DFT results

We ran MS2 on ordered Sn0.375Si0.625 [P-43m, No. 215] (remark: doubtful: it includes the strain energy of another functional's geometry) and found that its ΔE_f is 0.2 eV/atom. When the neutral Mg vacancy (site 4 of 4) in ordered MgS0.25Se0.75 [Pm, No. 6] (32 atoms per supercell, pure elements as reference) is calculated with MACE-MPA-0 (machine-learned potential), the E_f is 3.9 eV. We ran DFT-PBE on a 2D sheet of Bi3Sb3Se2STe6 (remark: doubtful) and found that its conduction band minimum below the vacuum level is 4.1 eV. When theta-Al2O3(100) [C2/m, No. 12] (11.6 Å thick film) is calculated with DFT-PBEsol, the VBM depth below vacuum is 7.1 eV. When NbMoN2(11-20) [P-6m2, No. 187] (4.4 Å thick film) is calculated with AM05 (remark: doubtful: it includes the strain energy of another functional's geometry), the surface energy per unit area is 2.2 J m-2. We ran DFT-PBE on the (11-20) surface of rhombohedral LaAlO3 [R-3c] (8.1 Å film) and found that its mean nearest-neighbor separation is 1.975 Å, its film thickness measured between the outermost atomic centers is 7.404 Å and its minimum atomic pair distance r_min is 1.831 Å. When Co substituting for Si (next to 1 C) in Si4CGe3 [R3m] (1 in 16) is calculated with revTPSS, the density of states within about 0.4 eV of the Fermi energy is 0.161 states/eV per atom. When a 2D sheet of ZrTe2 [P-3m1, No. 164] (thickness 1 layer) is calculated with DFT-PBE, the density of states within about 0.2 eV of the Fermi energy is 0.335 states/eV per atom. When Al3Ga3AsP5 [Cm, No. 8] is calculated with WC, the hole effective mass (harmonic mean over directions) is 0.253 m_0 and the energy of mixing ΔE_mix (reference states: AlGaAs2 and AlGaP2, both in space group Cm) is 1.170 meV per atom. When the neutral Ba vacancy in tetragonal BaTiO3 (30 atoms per supercell, pure elements as reference) is calculated with rSCAN (remark: doubtful: it includes the strain energy of another functional's geometry), the E_f is 10.0 eV. We ran TPSS on Hf substituting for Ti (site 3 of 3) in Ti5NbRu6 [I4/mmm] (10% Hf) and found that its density of states within about 0.4 eV of the Fermi energy is 0.530 states/eV per atom. When bulk MgSnN2 (alloy, Fm-3m) is measured, the band gap is 2.3 eV. When MgSnN2(11-20) [P-6m2, No. 187] (7.5 Å thick film) is calculated with DFT-PBE, the theoretical E_gap is 0.0 eV. When the neutral S vacancy (site 1 of 3) in Au2SnS3 [Cc, No. 9] (36 atoms per supercell, pure elements as reference) is calculated with r2SCAN+D3(BJ)-ATM (remark: doubtful: it includes the strain energy of another functional's geometry), the E_f is 1.5 eV. When TiTe2 (P-3m1) is measured, the formation enthalpy is -50.9 kcal/mol. We ran PET-OMat-S (machine-learned potential) on TiTe2 [Fd-3m] and found that its ΔE_f is -0.7 eV/atom. We ran HSEsol on AlGaTeSe [Pm] (remark: doubtful: it includes the strain energy of another functional's geometry) and found that its energy of mixing ΔE_mix (reference states: Al2TeSe and Ga2TeSe, both in space group R3m) is -13.87 meV per atom. We ran DFT-PBE on a (11-20)-oriented slab of Ti (thickness t ≈ 7 Å) (remark: doubtful) and found that its density of states within about 0.2 eV of the Fermi energy is 1.064 states/eV per atom.